First-principles data

[rev-vdW-DF2] LaGe2SbSe6 [R3, rhombohedral]: volume = 28.5 Å^3/atom
[r2SCAN+U] NiPdO3 [R-3, rhombohedral]: maximum local moment m_max = 1.65 Bohr magnetons, μ_0M_s = 0.00 T, energetic preference for ferromagnetism over the lowest-lying alternative ordering = -5.3 meV per magnetic atom
[r²SCAN] TaNi2Si2 [I4/mmm]: volume = 12.7 Å^3/atom
[r²SCAN] VW2RuP4 [Pc], no spin: formation energy per atom = -0.55 eV atom⁻¹
[r²SCAN] Pr2SiO5 [P21/c]: volume = 14.2 Å^3/atom
[GGA-PBE] Li4As2O7 (lithium diarsenate) [C2/m, monoclinic]: theoretical minimum direct energy gap = 3.94 eV
[r2SCAN+rVV10] LaOBr (lanthanum oxide bromide) [R-3m, rhombohedral]: formation energy per atom = -3.21 eV atom⁻¹
[r2SCAN+rVV10] La2BrCl5 [Pm, monoclinic]: volume = 27.1 Å^3/atom
[GGA-PBE] LiMn(TeO3)2 [P21/c, monoclinic]: volume = 12.8 Å^3/atom
[r2SCAN+rVV10] TiRuP [Pnma, orthorhombic]: formation energy per atom = -1.12 eV atom⁻¹
[r²SCAN] MgMn6Sn6 [P6/mmm, hexagonal]: maximum local moment m_max = 3.78 Bohr magnetons, μ_0M_s = 0.00 T, modulus of the electron spin polarization P(EF) = 0.0 %, energetic preference for ferromagnetism over the lowest-lying alternative ordering = -8 meV per magnetic atom [expt.: ordered moment 2.29 μB (single crystal, for Mn, 5 K, single-crystal neutron diffraction)]
[HSE] Ac6NiI10 [P-1]: theoretical E_gap = 0.41 eV
[r²SCAN] C14 HfAl2: formation energy per atom = -0.51 eV atom⁻¹
[r²SCAN] Ta2WBC [Cmcm, orthorhombic]: volume = 12.4 Å^3/atom
[HSE] AgAlO2 (silver aluminium oxide) [Pna21, orthorhombic]: theoretical E_gap = 2.39 eV [expt.: band gap 2.95 eV (powder)]
[r2SCAN+rVV10] Li4CaEuPb2 [P4/mmm]: maximum local moment m_max = 6.90 Bohr magnetons, μ_0M_s = 0.00 T, modulus of the electron spin polarization P(EF) = 0.0 %, energetic preference for ferromagnetism over the lowest-lying alternative ordering = -4 meV per magnetic atom
[GGA-PBE] ScNiGe [Pnma, orthorhombic]: formation energy per atom = -0.82 eV atom⁻¹
[GGA-PBEsol] BaAgO2 [P4/mmm, tetragonal]: total magnetic moment per atom = 0.00 μ_B/atom
[r²SCAN] Pb2Lu2O7 [Fd-3m]: volume = 13.4 Å^3/atom
[r2SCAN+U] V2ReBr8 [P2, monoclinic]: volume = 28.2 Å^3/atom
[GGA-PBE] K2NiAs2 [Cmcm, orthorhombic]: volume = 27.3 Å^3/atom [expt.: volume 26.32 Å³/atom (diffraction)]
[HSE] NaLu2HF6 [C2, monoclinic]: theoretical E_gap = 6.79 eV
[r²SCAN] Cs2NaInH6 [Fm-3m]: density ρ = 3.92 g cm⁻³, E_hull (compound itself excluded from the hull) = 3 meV per atom, energy of cohesion = 2.10 eV atom⁻¹
[r²SCAN] AcPt2Si [Cmcm]: formation energy per atom = -1.20 eV atom⁻¹